Computed values

Ag3Cu2NiSn2 [No. 38], biaxial ε∥ = -1.5%, (010) plane; DFT-r2SCAN; theoretical electronic band gap: 0.00 eV
P-copper tungsten sulfide, biaxial ε∥ = -1.5%, (001) plane; PBE+D3(BJ); total (electronic + ionic) dielectric constant: 6.9
CoPt2Ni [Pmmm]; revTPSS; theoretical electronic band gap: 0.00 eV
IrNi2Si6 [No. 139]; SevenNet-l3i5 (machine-learned potential); modulus of rigidity (Hill average): 24.56 GPa; polycrystalline Young's modulus (Hill): 70.23 GPa; elastic stiffness c11: 200.0 GPa; elastic stiffness c12: 127.2 GPa; elastic stiffness c13: 163.1 GPa; elastic stiffness c33: 210.9 GPa
Pt2PdNiGe4 [No. 6], -4.5% [001] uniaxial strain; DFT-r2SCAN; theoretical electronic band gap: 0.00 eV
ordered Ba0.5Sr0.5TiO3 [No. 44]; DFT-PBEsol; formation energy per atom: -3.27 eV per atom
VTiCN [P4/mmm], -2% uniaxial strain along [001]; DFT-PBE; N(E) within ~0.2 eV of EF: 0.521 states/eV per atom; Fermi velocity averaged over the Fermi surface: 5.007 10⁵ m/s
tungsten ditelluride, free-standing 2D crystal; DFT-r2SCAN; ionization energy: 4.86 eV
HfSnS2Se2 [No. 156], pressure: 4 GPa; PBE+D3(BJ); a-axis lattice constant: 3.638 Å; unit-cell parameter c: 11.36 Å; calculated density: 6.621 g/cm³; average nearest-neighbour interatomic distance: 2.581 Å; shortest bond length from Sn to its first coordination sphere: 2.569 Å; maximum distance from Sn to its first-shell neighbors: 2.659 Å
W2MoSi6 [No. 69], +0.8% [010] uniaxial strain; DFT (LDA) (remark: doubtful); N(E) within ~0.2 eV of EF: 0.099 states/eV per atom
Si5C3Ge2 [I-4m2], +3% biaxial strain in the (001) plane; DFT-r2SCAN; strain perpendicular to the (001) plane: -2.471 %
ScGa2AlO6 [R3]; DFT-PBEsol; total (electronic + ionic) dielectric constant: 15.4
Si2CGe [P3m1]; DFT (LDA); formation energy per atom: 0.37 eV per atom
CuYCl4 [No. 10]; DFT-r2SCAN (remark: doubtful); me*: 1.30 m₀
TaIrSi2 [No. 31], biaxial ε∥ = -1.5%, (001) plane; DFT-PBE; a-axis lattice constant: 4.064 Å; cell length b: 5.518 Å; unit-cell parameter c: 5.103 Å; calculated density: 12.46 g/cm³; average nearest-neighbour interatomic distance: 2.532 Å; shortest bond length from Si to its first coordination sphere: 2.492 Å
Zn3Ge2 [P4/mbm], at 16 GPa; DFT-PBEsol; N(E) within ~0.2 eV of EF: 0.332 states/eV per atom
YGaAl2N4 [No. 111]; PET-OMAD-S+D3(BJ) (machine-learned potential) (remark: without LO-TO splitting); maximum zone-center phonon frequency (no LO-TO splitting): 697 cm-1
Cd3S2Se [P-3m1], +0.5% biaxial strain in the (10-10) plane; DFT-r2SCAN (remark: doubtful: it includes the strain energy of another functional's geometry); elastic strain energy: -0.864 meV atom⁻¹
ordered In0.1Ga0.1Al0.8P [No. 8]; PBE+D3(BJ) (remark: doubtful: it includes the strain energy of another functional's geometry); formation energy per atom: -0.54 eV per atom
Ta2CSi [No. 166]; DFT-PBE; formation energy per atom: -0.39 eV per atom
double perovskite Ba2NiMoO6 [Fm-3m]; revTPSS; theoretical electronic band gap: 1.32 eV
ordered Hf0.25Zr0.25Ti0.5O2 [No. 25], +2.4% [001] uniaxial strain; MACE-MPA-0+D3(BJ) (machine-learned potential); V/N: 13.1 Å3/atom
TaVMoO8 [P1], P1 order with 80% unlike pairs; DFT-r2SCAN; formation energy per atom: -2.49 eV per atom
TiBiFe2O6 [No. 146]; SevenNet-l3i5 (machine-learned potential); modulus of rigidity (Hill average): 30.89 GPa; polycrystalline Young's modulus (Hill): 85.90 GPa; elastic stiffness c11: 224.7 GPa; elastic stiffness c12: 125.2 GPa; elastic stiffness c13: 89.50 GPa; elastic stiffness c33: 155.4 GPa
Ag5CuSn2 [No. 6], +1% [010] uniaxial strain; DFT-r2SCAN; V/N: 18.1 Å3/atom
Ta2VOs [No. 225]; DFT-PBE; a-axis lattice constant: 6.332 Å; calculated density: 15.78 g/cm³; average nearest-neighbour interatomic distance: 2.742 Å
Ag3Co3Sn2 [No. 99]; SevenNet-0 (machine-learned potential); modulus of rigidity (Hill average): 10.18 GPa; polycrystalline Young's modulus (Hill): 29.45 GPa; Poisson's ratio (Voigt–Reuss–Hill average): 0.447; longitudinal wave speed cL in a polycrystal: 3.357 km/s; polycrystalline transverse sound velocity: 1.042 km/s; ΘD (elastic): 139.3 K
HfCrN2 [No. 123]; DFT-r2SCAN; V/N: 10.6 Å3/atom
InScO3 [P63/mmc], -0.75% biaxial strain in the (0001) plane; DFT-PBEsol; elastic strain energy: 1.890 meV atom⁻¹; ⟨σ∥⟩ (tension positive): -2.882 GPa
Ga3Al5As8 [P3m1], -1.2% biaxial strain in the (11-20) plane; GFN1-xTB (tight binding); elastic strain energy: 2.339 meV atom⁻¹; ⟨σ∥⟩ (tension positive): -1.377 GPa
silica [No. 20]; LAK; V/N: 14.6 Å3/atom; vs experimental value: volume 15.08 Å³/atom (diffraction)
ordered GeSe0.5Te0.5, free-standing 2D crystal; DFT (LDA); hole conductivity effective mass (directional harmonic mean): 0.174 m₀